GaSrP (Pnma, no. 62) | r2SCAN | G-modulus 34 GPa | Young's modulus 83 GPa
CuGd₃O₆ (Ia3̄, no. 206) | r2SCAN+U | maximum local magnetic moment 6.83 Bohr magnetons | net magnetization 1.55 T | E(lowest non-FM order) − E(FM) -31 meV per magnetic atom
CuGa3As2Te2 (C2), (11-1) surface | r2SCAN (remark: may be polar) | E_surf 0.55 J m⁻²
SnTe₂ (P3̄m1, no. 164) | r2SCAN+rVV10 (remark: without scattering by electrons; metallic, and in good metals electrons carry most of the heat; the lattice part leaves out scattering by electrons, so may be too high) | lattice thermal conductivity κa at room temperature from r2SCAN BTE calculations 3.36 W/(m K) | lattice contribution to the thermal conductivity along b at room temperature (Boltzmann transport, r2SCAN meta-GGA) 3.36 W/(m K) | lattice thermal conductivity along [001] at room temperature obtained by solving the BTE with r2SCAN force constants 0.72 W/(m K) | average LTC at room temperature excluding isotope scattering, from r2SCAN Boltzmann transport calculations 2.50 W/(m K) | maximum directional lattice thermal conductivity at room temperature from the Boltzmann transport equation with r2SCAN 3.36 W/(m K)
Ba4SrO5 (I4/m) | r2SCAN | formation energy -2.79 eV per atom
Hf2AlN MAX phase (P63/mmc), (10-10) surface | r2SCAN | electron work function 3.75 eV
Cu₂PbO₂ (C2/c, no. 15), temperature: 900, bands: hse06, carriers: holes, doping: 19 | strained cells' stresses (r2SCAN) | P-wave modulus M as provided to AMSET 85 GPa
Pa5Hf (C2/m) | r2SCAN | relative spread of the superconducting gap Δk across the Fermi surface in r2SCAN 65 % | clean-limit coherence length (r2SCAN) 223 nm | λL (clean limit, r2SCAN) 51 nm | product λ⟨ω²⟩ of EPC constant and mean square phonon frequency 69 meV² | α²F-weighted log-average phonon energy from r2SCAN 9.6 meV
Zn₂MgSe₃ (Cmc2₁, no. 36), temperature: 900, bands: hse06, carriers: electrons, doping: 19 | AMSET without the carriers' screening of phonons (r2SCAN's bands fitted to HSE06's, with spin-orbit coupling) | AMSET-predicted Seebeck coefficient α at 900 K for 10¹⁹ cm⁻³ electron doping -219 uV/K | AMSET power factor at 900 K and optimal electron doping 4.6 μW/(cm K²) | AMSET-calculated best-axis power factor (PF) at 900 K, maximized over electron concentration 5.0 μW/(cm K²) | AMSET n-type PF_best/PF_worst at 900 K and the optimal doping for the best axis 1.1 | peak dimensionless figure of merit for electron carriers at 900 K with an assumed phonon thermal conductivity κph 0.32
GaLiS₂ (Pna2₁, no. 33) | HSE06 | calculated E_gap 4.23 eV; vs measured: band gap = 4.15 eV (orthorhombic Pna21, single crystal, optical absorption)
Na₂GeP₂ (Ibam, no. 72) | r2SCAN+rVV10 | volume 22.7 Å³ per atom
Nb3Mo (Pm-3m) | r2SCAN | r.m.s. velocity on the Fermi surface 4.80 10⁵ m/s | Drude plasma frequency for E ∥ a 7.14 eV | Drude plasma frequency for E ∥ b 7.14 eV | plasma frequency ωp along c 7.14 eV
Au₅V (Cmmm, no. 65) | r2SCAN | crystal density 16.64 g cm⁻³ | ΔE vs. competing phases 39 meV atom⁻¹ | cohesive energy Ec 3.68 eV per atom | D(EF) 0.36 per eV per atom
NaInNb(PO4)3 (R3c) | an optimally tuned hybrid (PBE-based, with a spin-orbit correction) | min. direct gap minus Eg (optimally tuned hybrid DFT) 0.00 eV
CuAu-ordered InCuS₂, temperature: 300, mass of: S, mass: 55.0 | Boltzmann equation in r2SCAN, with S's mass set to 55 | r2SCAN Boltzmann-transport lattice thermal conductivity κ_lat at room temperature, averaged over x, y and z, with the mass of one element artificially changed 9.41 W/(m K) | phonon thermal conductivity κph in the highest-κ direction at room temperature, from the Boltzmann equation with r2SCAN and a modified mass for one element 9.84 W/(m K) | minimum over directions of the lattice thermal conductivity κl at room temperature from r2SCAN Boltzmann transport with mass substitution on one element 8.57 W/(m K) | lattice thermal conductivity anisotropy κ_max/κ_min at room temperature with one element's mass changed (BTE, r2SCAN) 1.15 | r2SCAN BTE isotope-pure κph at room temperature, averaged over directions, with one element assigned a different mass 9.46 W/(m K) | average frequency-normalised phonon broadening at room temperature from Boltzmann transport in r2SCAN with a modified mass for one element 4.96 %
Ir₂MgPa₂ (P4/mbm, no. 127) | r2SCAN | crystal density 13.72 g cm⁻³ | ΔE vs. competing phases 3 meV atom⁻¹ | cohesive energy Ec 6.51 eV per atom | D(EF) 0.99 per eV per atom